Calculated properties

Crystal	Space group	Case	experiment	Theory	Remark	Computed electronic band gap [eV]
GeNbF6	Fm-3m	-	-	r2SCAN	-	0.00
MgGa6Al	P4/mmm, #123	at 7.5 GPa	-	HSE06	-	0.00
calcite-type InBO3	-	-	band gap = 5.4 eV (powder)	GW (G0W0@PBE)	-	4.86
Co2NiIr2Al5	P1	Cm order	-	SOGGA11	-	0.00
HgZn4S3Se2	Imm2, #44	-	-	vdW-DF2	-	0.66
W2Si	P-31m, #162	-	-	TASK	-	0.00
CeRu2As2	I4/mmm, #139	+2% (001) biaxial strain, out-of-plane dimension fixed	-	r2SCAN	-	0.00
C2N2Te2Se	Pnma	at 1 GPa	-	r2SCAN+D3(BJ)	-	1.29
W2Mo2CrC5	Pm, #6	Amm2 site ordering, fraction of unlike pairs = 25%	-	PBEsol	-	0.00
Pb4ZnS5	R-3m, #166	lattice parameters set to Pb4CdS5 values	-	r2SCAN	-	0.69
tetradymite-type Bi2Te2Se	-	-	band gap = 0.3 eV	LDA	-	0.19
Fr2NiH4	I4/mmm, #139	at 4.5 GPa	-	DD-RSH-CAM	-	4.30
Sn2H4O2SSe	Pc, #7	-	-	HSE06	-	3.05
Ta4Pt5Pd	P4/mmm, #123	lattice parameters set to V4Pt5Pd values	-	HSE06	-	0.00
LaCuOS	P4/nmm, #129	lattice parameters set to LaCuOSe values	unstrained LaCuOS (ZrCuSiAs type, P4/nmm): band gap = 3.1 eV (direct)	GW (G0W0@HSE06)	-	2.64
CsKPH5	Cm, #8	-	-	TASK	-	3.96
2H-AgAlO2	-	+1.2% [11-20]/[1-100] shear strain	unstrained AgAlO2 (Pna21): band gap = 2.95 eV (powder)	rMGGAC	-	2.00
Sr2AuZn	P21/m, #11	-	-	mBEEF	-	0.00
GeTe3	P4/mmm, #123	-	-	HSE06	-	0.00
TlSe-type InGaSe2	I4/mcm	+0.8% uniaxial strain along [110]	-	HSE06	-	0.27
Hf4O4TeS3	Pmm2, #25	-	-	r2SCAN+rVV10	doubtful: the cells may differ in a second way, such as a distortion that only some of them made, so their differences needn't come from the stated change	0.97
TiZrSnS6	R-3	R-3 order with 0% unlike pairs	-	PBE0	-	1.99
rock-salt YN	-	(110) biaxial strain, ε = +1.6%	unstrained YN (Fm-3m): band gap = 1.5 eV	QSGW	-	1.35
LaTiO3	Imma, #74	lattice parameters set to LaGaO3 values	unstrained LaTiO3 (orthorhombic perovskite, Pnma): band gap = 0.2 eV (Mott gap)	optB86b-vdW	-	0.00
HP1-SiS2	-	+1.2% [010]/[100] shear strain	-	N12-SX	-	4.36
RuZn	Pm-3m, #221	-	-	PBEsol	-	0.00
Rb5AgO2Te	P4/mmm, #123	-	-	DD-r2SCANH	-	3.51
Sc3FeO6	Cmc21, #36	alternating spin-up and spin-down (001) planes	-	HSE06	-	4.04
1T-NbSe2	-	-	NbSe2 (P63/mmc): band gap = 0 eV (a metal, no gap)	PBEsol+DMFT	-	0.00
K2Li2HfS4	C2/m, #12	-	-	PBEsol	-	1.37
hexagonal perovskite CsMgCl3	-	-	band gap = 8.5 eV	HSE03	-	6.43
H3GaNF3	Aem2, #39	-	-	WC	-	5.50